| formula | space group | case | functional | remark | result | experimental value |
|---|---|---|---|---|---|---|
| C20H16Br2 | P-1 | at 1.5 GPa | HSE06+D3 | - | volume 10 Å³/atom | C20H16Br2 (P-1) at ambient pressure: volume = 10.60 Å³/atom (133 K, diffraction) |
| Nb4TiSe8Te2 | P3m1 | - | rev-vdW-DF2 | - | volume 23 Å³/atom | - |
| Hg2Cd5Se2Te5 | R3m | - | DFT-HSE06 | - | calculated smallest direct gap 0.361 eV | - |
| LiAgCrO4 | I-4 | +2.4% uniaxial strain along [001] | DFT-HSE06 | - | average transverse strain -1.105 % | - |
| Sn7Si2C3 | P3m1 | under 4 GPa pressure | DFT-HSE06 | - | electronic density of states near the Fermi level (within about 0.4 eV) 0.312 states/eV per atom | - |
| CO2 | Pbcn | under 4 GPa pressure | DD-r²SCANH | - | calculated band gap E_g 11.6 eV | - |
| Cu3Ni2Co2 | Imm2 | -1.5% strain along [001], no Poisson relaxation | DFT-r2SCAN | - | calculated band gap E_g 0.0 eV | - |
| Ga3N2As | R3 | under 3 GPa pressure | DFT-HSE06 | - | calculated band gap E_g 0.6 eV | - |
| Co3ScB2 | P6/mmm | - | vdW-DF2 | - | calculated band gap E_g 0.0 eV | - |
| MgAg2MnO4 | P2/m | -0.75% biaxial strain in the (001) plane | DFT-HSE06 | - | calculated band gap E_g 1.5 eV | - |
| ZnNb4C2As | P-6m2 | -1.5% (0001) biaxial strain | DFT-r2SCAN | - | calculated band gap E_g 0.0 eV | - |
| ZnCa2Te3 | Immm | - | PET-OMAD-S (machine-learned potential) | - | volume 28 Å³/atom | - |
| NiCuRb2Cl6 | P-3m1 | (0001) in-plane biaxial strain of +2%, no out-of-plane cell relaxation | DFT-PBEsol | doubtful | ΔE vs. the undeformed cell 2.291 meV/atom; mean in-plane stress σ_∥ (positive = tensile) 0.817 GPa | - |
| Mn2Zr2CGe2 | I4/mmm | - | DFT-HSE06 | - | electronic density of states near the Fermi level (within about 0.2 eV) 0.305 states/eV per atom; spin polarization ratio near the Fermi energy 1.24 %; highest spin magnetic moment among all atomic sites 3.058 μ_B | - |
| Al3InP3Sb | Pmm2 | - | MACE-MPA-0 (machine-learned potential) | - | volume 24 Å³/atom | - |
| SrMgO4 | C2/m | under 12 GPa pressure | DFT-r2SCAN | - | volume 11 Å³/atom | - |